Calculated properties

At the r2SCAN level, In3AuO6 [P-1, #2] (under an applied pressure of 2 GPa) shows a cell parameter a of 3.341 Å, a unit-cell edge length b of 5.412 Å, a calculated density of 8.615 g/cc, an average nearest-neighbor distance of 2.069 Å and an average first-shell bond length around the In site of 2.195 Å.
According to optB88-vdW, ordered In0.5Ga0.5P0.75As0.25 [Pm, #6] (+1.5% biaxial strain parallel to (001), zero out-of-plane strain) has a calculated band-gap energy of 0.0 eV.
According to TPSS, Hf2NbB4 [Immm, #71] (remark: doubtful: it includes the strain energy of another functional's geometry) has a formation energy from the elements of -0.9 eV atom⁻¹.
According to LDA, Zr2IrRu3 [R-3m, #166] (biaxially strained by +0.75% in the (0001) plane) (remark: doubtful: the average over energy may be far from the value at the Fermi level itself, and can even change the other way) has a density of states within about 0.2 eV of the Fermi energy of 1.154 states/eV per atom.
At the PBEsol level, NaSr2Fe2N3 [Cc] shows a calculated band-gap energy of 0.2 eV.
According to r²SCAN+rVV10, Ta2NbSiC4 [P3m1, #156] (remark: doubtful: it includes the strain energy of another functional's geometry) has a formation energy from the elements of -0.1 eV atom⁻¹.
According to SevenNet-l3i5 (machine-learned potential), Nb5Cr [Cmmm, #65] (biaxially strained by -2% in the (001) plane) has a cell volume per atom of 17 Å^3/atom.
According to MVS, Fe3B [I-42m, #121] has a density of states within about 0.4 eV of the Fermi energy of 0.534 states/eV per atom, a near-EF spin polarization of -35.75 % and a highest spin magnetic moment among all atomic sites of 2.552 Bohr magnetons.
According to PBEsol, LiScSn2O6 [R3] (remark: without LO-TO splitting) has an ω_max(Γ) of 671 1/cm.
According to r2SCAN, TaIr6Ni2 [C2/m, #12] has a cell volume per atom of 14 Å^3/atom.
According to vdW-DF-cx, Li2PtIn [F-43m, #216] has a density of states within about 0.2 eV of the Fermi energy of 0.358 states/eV per atom, an average Fermi velocity of 8.728 10⁵ m/s, a Voigt–Reuss–Hill shear modulus of 25.11 GPa, a VRH Young's modulus of 68.09 GPa, an elastic stiffness c11 of 90.30 GPa and an elastic stiffness c12 of 72.83 GPa.
According to PBEsol, ZnB2O4 [I4/m] has an elastic stiffness c13 of 1.82 GPa, an elastic stiffness c33 of 413.1 GPa, an elastic stiffness c44 of 26.65 GPa, a ν_VRH of 0.175, a longitudinal acoustic velocity (polycrystalline average) of 5.809 km s⁻¹ and a speed of sound (shear waves, polycrystal) of 3.644 km s⁻¹.
At the GW (G0W0 from HSE06) level, ordered Si0.5Sn0.5 [I-4, #82] (biaxially strained by -1.6% in the (001) plane) shows a calculated Eg^dir of 1.336 eV.
At the r2SCAN level, ordered Sn0.5Si0.5N [Ima2, #46] shows a cell parameter a of 5.493 Å, a unit-cell edge length b of 7.489 Å, a c-axis lattice parameter of 4.915 Å, a calculated density of 5.743 g/cc, an average nearest-neighbor distance of 1.876 Å and a shortest N–neighbor distance in the first coordination shell of 1.718 Å.
At the PBEsol level, GaAlBP3 [Cm] shows a longitudinal acoustic velocity (polycrystalline average) of 7.682 km s⁻¹, a speed of sound (shear waves, polycrystal) of 4.509 km s⁻¹ and a θD from elastic constants of 578.4 K.
At the r2SCAN level, CrMn2AlB4 [Pmmm] shows a cell parameter a of 2.810 Å, a unit-cell edge length b of 2.922 Å, a c-axis lattice parameter of 8.073 Å, a calculated density of 5.814 g/cc and an average nearest-neighbor distance of 1.949 Å.
At the PET-OMAD-S (machine-learned potential) level, V2Pd [Cmmm, #65] shows a cell volume per atom of 13 Å^3/atom.
According to PBEsol, AuCuIn2 [P3m1, #156] has a cell parameter a of 3.204 Å, a c-axis lattice parameter of 8.734 Å, a calculated density of 10.48 g/cc and an average nearest-neighbor distance of 2.698 Å.
According to LDA, IrCo8 [I4/mmm, #139] (under an applied pressure of 16 GPa) has a density of states within about 0.2 eV of the Fermi energy of 1.754 states/eV per atom, a near-EF spin polarization of 3.18 % and a highest spin magnetic moment among all atomic sites of 1.237 Bohr magnetons.
At the rSCAN level, AgCu2O4 [Imma, #74] (biaxially strained by -0.5% in the (010) plane) shows a calculated band-gap energy of 0.0 eV.
At the r2SCAN level, TiCr2 [Fd-3m] (+2.4% uniaxial strain along [111]) shows a cell volume per atom of 13 Å^3/atom. In experiments on unstrained TiCr2 (P63/mmc), the volume is 14.05 Å³/atom (diffraction).
At the r²SCAN+D3(BJ) level, C2H12F6N6Ti [C2/m, #12] (remark: without LO-TO splitting) shows an ω_max(Γ) of 3573 1/cm.
According to rVV10, MnVSe3 [P21/m, #11] (biaxially strained by +0.75% in the (001) plane) has a density of states within about 0.2 eV of the Fermi energy of 0.556 states/eV per atom, a highest spin magnetic moment among all atomic sites of 3.063 Bohr magnetons, an E(ε) − E(0) of 0.441 meV atom⁻¹ and a mean biaxial stress (tension positive) of 0.528 GPa.
At the rev-vdW-DF2 level, Ga2STe2 [C2/m, #12] shows a directional harmonic mean hole mass ⟨1/mh*⟩⁻¹ of 0.351 mₑ.